Task: estimate the PBEsol result for the PtPd3Ni2Si3 (010) surface (#38) (21.1 Å thick film).
Answer: specific surface energy 2.1 J m⁻²

Q: What does PBEsol give for the TiGeO4 (010) surface (#65) (12.9 Å thick film)?
A: The specific surface energy is 0.9 J m⁻².

Q: What does MS2 give for a P_Ge center (next to 4 Si) in Si3Ge2Sn (#156) (+1% biaxial strain in the (0001) plane (indexed on the ordered cell), 1 in 8) (remark: doubtful: the moment doesn't fit the electron count, so bands are partly filled on this k-mesh)?
A: The computed highest occupied to lowest unoccupied eigenvalue gap is 0.000 eV.

Q: What does r²SCAN give for the LiPd2Sn (110) surface (#225) (4.5 Å thick film) (remark: doubtful)?
A: The electronic DOS in a window of about ±0.2 eV centered on the Fermi energy is 0.410 states/eV per atom.

Q: What does PBE give for a thin (11-20)-oriented layer of yttrium orthoaluminate (thickness: approx. 11 Å, indexing: ordered cell)?
A: The computed bandgap is 4.0 eV.

Q: What does r²SCAN give for the Zr2CO (110) surface (#123) (4.6 Å thick film)?
A: The electronic DOS in a window of about ±0.2 eV centered on the Fermi energy is 0.448 states/eV per atom.

Q: What does r²SCAN give for W substituting for Ta in CuTaS3 (Pnma) (1 in 8)?
A: The substitution energy is 2.2 eV.

Task: estimate the PBEsol+D3(BJ) result for the gallium arsenide (110) surface (4.0 Å thick film).
Answer: computed bandgap 1.5 eV
In the lab, bulk GaAs (zincblende, F-43m) shows a band gap of 1.42 eV (297 K, earlier measurement quoted from literature).

Q: What does Tersoff (force field) give for the (100) surface of SiO2 (Pna21) (10.2 Å film)?
A: The specific surface energy is 2.0 J m⁻².
In the lab, SiO2 (amorphous) shows a mean surface energy of 0.26 J/m² (296 K, total surface energy (enthalpy), heat of solution).

Q: What does r²SCAN+D4 give for rutile ZnF2 (P42/mnm)?
A: The ⟨ε∞⟩ is 2.418, the directionally averaged long-wavelength refractive index is 1.555 and the ne − no is 0.032.
In experiments on ZnF2 (P42/mnm), the refractive index is 1.497 (rutile, single crystal).

Q: What does PBEsol give for the TaVN2 (11-20) surface (#187) (7.2 Å thick film)?
A: The electronic DOS in a window of about ±0.2 eV centered on the Fermi energy is 0.677 states/eV per atom.

Q: What does PET-OMat-S (machine-learned potential) give for CoNiCu (#44)?
A: The compression modulus is 180 GPa.

Q: What does PBE give for the (0001) surface of corundum-type V2O3 (R-3c) (9.6 Å film)?
A: The net spin moment is 0.6 μB per atom.

Q: What does RPBE give for the CdCoF4 (010) surface (#65) (3.5 Å thick film)?
A: The workfunction is 4.7 eV.

Task: estimate the PBE+D3(BJ) result for a N_P× center (site 2 of 3) in AlB5N3P3 (#8) (simulation box of 36 atoms).
Answer: mean radial shift ⟨Δr⟩ of the defect's first neighbours (negative if inward) -0.243 Å and maximum displacement of a host atom from its unrelaxed position 0.355 Å

Q: What does PBE give for the Hf2CN (110) surface (#123) (4.5 Å thick film)?
A: The electronic DOS in a window of about ±0.2 eV centered on the Fermi energy is 0.256 states/eV per atom.

Task: estimate the MACE-MPA-0 (machine-learned potential) result for MgZnGeO4 (#12).
Answer: isotropic shear modulus μ (Hill approximation) 22.67 GPa, aggregate Young's modulus Y (VRH) 63.61 GPa and Hill-averaged Poisson ratio 0.403

Task: estimate the PET-OMAD-S (machine-learned potential) result for In2AlNSb2 (#119).
Answer: volume per atom 25 Å^3/atom

Task: estimate the PBE result for a N_O center in Li2PdO2 (#71) (x_N = 4.17%).
Answer: total magnetic moment per cell 1 Bohr magnetons and max. atomic spin moment ms 0.368 Bohr magnetons

Q: What does PBE give for Sb substituting for Te (next to 3 Mo) in WMoSe2Te2 (P3m1) (1 in 8)?
A: The computed maximum gap around the Fermi energy is 0.342 eV and the computed highest occupied to lowest unoccupied eigenvalue gap is 0.000 eV.

Q: What does PBEsol give for the Ga2AlP3 (100) surface (#44) (5.8 Å thick film)?
A: The E_vac − E_CBM is 5.2 eV.

Q: What does MACE-MPA-0 (machine-learned potential) give for a neutral Ti vacancy (site 1 of 2) in LiSbTi2S6 (R3) (30-atom cell, from the pure elements)?
A: The defect formation energy is 5.3 eV.

Q: What does SevenNet-l3i5 (machine-learned potential) give for Ti6NbMoCo16 (#121)?
A: The ΔEf is -0.3 eV atom⁻¹.

Task: estimate the rVV10 result for the SnSi3 (11-20) surface (#160) (H-terminated 6.1 Å slab).
Answer: E_vac − E_CBM 3.5 eV